DFT results

At the HSE06@PBE level, wurtzite ZnSe shows a theoretical E_gap of 2.40 eV. In the lab, it shows a band gap of 2.79 eV (wurtzite, 0 K).
According to MACE-MPA-0 (machine-learned potential), CsCeO2 (cesium cerium oxide) [P4/mmm] (remark: doubtful: it relaxed to a cell whose proportions differ from the given one's by over 8%) has a minimum optical phonon frequency ω_min at the Γ point (imaginary modes negative) of -90.66 1/cm.
At the PET-OMAD-S (machine-learned potential) level, C3Si2 [R3m] shows a V/N of 9.7 Å³/atom.
At the PET-OMat-S (machine-learned potential) level, 4H-SiC (uniaxial strain ∥ [0001]: +0.5%) shows a strain-induced change in total energy of 0.418 meV per atom and a σ_uniaxial (tensile > 0) of 2.575 GPa.
According to LDA, intermetallic Ni2CoPd [P-6m2] has a total magnetic moment per atom of 0.83 μB per atom.
At the r2SCAN+rVV10 level, Bi2Y2AsCl [P3m1] shows a DOS near E_F (about ±0.4 eV) of 0.655 states/eV per atom.
According to B3PW91, Al3NP2 [P3m1] (keeping the Ga3NP2 lattice) has a theoretical min. direct gap of 1.294 eV.
According to rev-vdW-DF2, SnMoSe4 (tin molybdenum selenide) [P3m1] (P = 4 GPa) has a unit-cell edge length a of 3.565 Å, a lattice parameter c of 11.70 Å, a mass density of 6.841 g/cc and a mean nearest-neighbour (NN) spacing of 2.619 Å.
According to PBE+U, Mg2MnNb2O8 (magnesium manganese niobium oxide) [C2/c] has a total magnetic moment per atom of 0.00 μB per atom.
According to PBE, RuCo2NiSi8 (ruthenium cobalt nickel silicide) [R3m] (-1% (10-10) biaxial strain) has a DOS near E_F (about ±0.4 eV) of 0.324 states/eV per atom, a strain-induced change in total energy of 2.085 meV per atom and a half-trace of the in-plane stress tensor (compression negative) of -2.402 GPa.
At the PBEsol level, MgHf2O5 (magnesium hafnium oxide) [Cmcm] (uniaxial strain ∥ [001]: +0.75%) shows a theoretical E_gap of 4.86 eV.
According to PET-OMat-S (machine-learned potential), MnCuTe2 (manganese copper telluride) [P-3m1] has a V/N of 21.8 Å³/atom.
At the PBE level, intermetallic Ru2PtNi [P3m1] shows a formation energy of 0.03 eV atom⁻¹.
According to PBEsol, In2TlGaTe4 (indium thallium gallium telluride) [I222] (-1.2% (100) biaxial strain) has a unit-cell edge length a of 6.949 Å, a b lattice parameter of 8.190 Å, a lattice parameter c of 8.222 Å, a mass density of 7.197 g/cc, a mean nearest-neighbour (NN) spacing of 2.874 Å and a shortest In nearest-neighbour distance of 2.809 Å.
At the PBEsol level, Nb5MoC3N3 [P3m1] shows a DOS near E_F (about ±0.4 eV) of 0.433 states/eV per atom.
At the PBE+D3(BJ) level, TaW2MoS8 [P-6m2] (-1% biaxial strain in the (0001) plane) shows an ε_zz (z normal to the (0001) plane) of 0.297 %.
According to PBE, a two-dimensional crystal of WCrO6 (tungsten chromium oxide) (remark: doubtful) has a conduction band minimum below the vacuum level of 6.77 eV.
According to PBEsol, PbCl2 (lead chloride) [Fm-3m] (+3% strain along [110], no Poisson relaxation) has a theoretical min. direct gap of 3.674 eV. When unstrained PbCl2 (orthorhombic, Pnma) is measured, the band gap is 4.88 eV (298 K).
At the PBEsol level, BaAg2SnS4 (barium silver tin sulfide) [I222] (+1% (001) biaxial strain) shows a V/N of 24.5 Å³/atom. In the lab, unstrained BaAg2SnS4 (I222) shows a volume of 24.78 Å³/atom (diffraction).
At the PBE level, zinc-blende AlSb (-3.6% (001) biaxial strain, out-of-plane dimension fixed) shows a mean nearest-neighbour (NN) spacing of 2.634 Å, a shortest Al nearest-neighbour distance of 2.634 Å and a largest Al–ligand distance in the first coordination shell of 2.634 Å.
At the PBEsol level, GeSb2Se2Te2 [R-3m] shows a formation energy of -0.02 eV atom⁻¹.
According to SevenNet-0 (machine-learned potential), LaBiFe2O6 (lanthanum bismuth iron oxide) [R3] (-1% (0001) biaxial strain) has a V/N of 12.6 Å³/atom.
According to r2SCAN, Sc2Cd3SnO8 [Cm] (+3% uniaxial strain along [001]) has a largest O–ligand distance in the first coordination shell of 2.383 Å and an average transverse strain of -0.995 %.
According to PBEsol, Hf3Si3N8 [R3] has a compression modulus of 161 GPa.
At the PBE level, NbMo [Pm-3m] (on the lattice of WMo) shows a mean nearest-neighbour (NN) spacing of 2.747 Å and a Nb-site bond length averaged over the 8 nearest neighbours of 2.747 Å.
According to PBE, Sc2InN3 [C2/m] has an In-site bond length averaged over the 6 nearest neighbours of 2.340 Å.
At the PBEsol level, cubic BaSnO3 [Pm-3m] (+2.4% biaxial strain in the (110) plane) shows a V/N of 14.6 Å³/atom. Measurements on unstrained BaSnO3 (Pm-3m) find a volume of 13.87 Å³/atom (diffraction).
According to AM05, PdHfTe2S2 [P2/m] has a theoretical E_gap of 0.00 eV.
At the PBEsol level, ZrTiSi2 [Pmc21] (+2.4% biaxial strain in the (001) plane) shows a V/N of 16.5 Å³/atom.
According to rSCAN, CdPbSTe [P4/mmm] has a DOS near E_F (about ±0.2 eV) of 0.110 states/eV per atom.
According to PBEsol, Ti3Si3N8 [P-6] has a mass density of 3.342 g/cc, a mean nearest-neighbour (NN) spacing of 1.789 Å, a unit-cell edge length a of 8.022 Å, a lattice parameter c of 3.030 Å and a Ti-site bond length averaged over the 4 nearest neighbours of 1.894 Å.
According to PBEsol, Ta3Se4 (tantalum selenide) [C2/m] (remark: doubtful: it includes the strain energy of another functional's geometry) has a formation energy of -0.70 eV atom⁻¹.